Within r²SCAN, ScTi3CN3 (Pm-3m) is found to have a shear modulus of elasticity of 204 GPa and a Young's modulus (Y) of 487 GPa. weberite-type O$_{7}$TaY$_{3}$ (No. 20) was studied in r²SCANh, where its heat of formation equals -3.74 eV atom⁻¹. Cs$_{2}$La$_{3}$SbTe$_{4}$ (No. 166) was studied in r²SCAN+rVV10, where its D$_{calc}$ equals 5.31 g/cc, its decomposition energy (negative if stable) equals 4 meV/atom and its cohesive energy equals 4.41 eV atom⁻¹. Cl$_{3}$NiTl (No. 221) was studied in r²SCAN+U, where its volume per atom equals 22.7 Å³/atom. Within r²SCAN+U, F$_{9}$Ti$_{2}$V (No. 10) is found to have a volume per atom of 16.4 Å³/atom. Within HSEsol, triclinic NbS$_{3}$ is found to have a heat of formation of -0.97 eV atom⁻¹. HgNi3O6 (C2/m) was studied in r²SCAN (remark: the magnetic order is undecided), where its magnetic moment per atom equals 0.00 μB/atom. BiCl3 (P-1) was studied in r²SCAN+D4, where its volume per atom equals 28.6 Å³/atom. Experimentally, BiCl3 (Pna21) has a volume of 27.58 Å³/atom (diffraction). Within a study of an altermagnet's splitting in HSE06 (with r²SCAN's k-mesh correction), CsF$_{5}$Pd$_{2}$ (No. 74) (remark: from a coarse k-mesh) is found to have a HSE06-calculated average altermagnetic (AM) splitting of opposite-spin bands of 0.048 eV. TiNbAlB6 (P-6m2) (no spin) was studied in r²SCAN, where its volume per atom equals 8.7 Å³/atom. Li$_{5}$SmZn$_{2}$ (No. 123) was studied in r²SCAN (remark: 4f moments left out), where its magnetic moment per atom equals 0.00 μB/atom. Within HSEsol, K2PbCl6 (Fm-3m) is found to have a calculated VBM–CBM gap of 2.46 eV.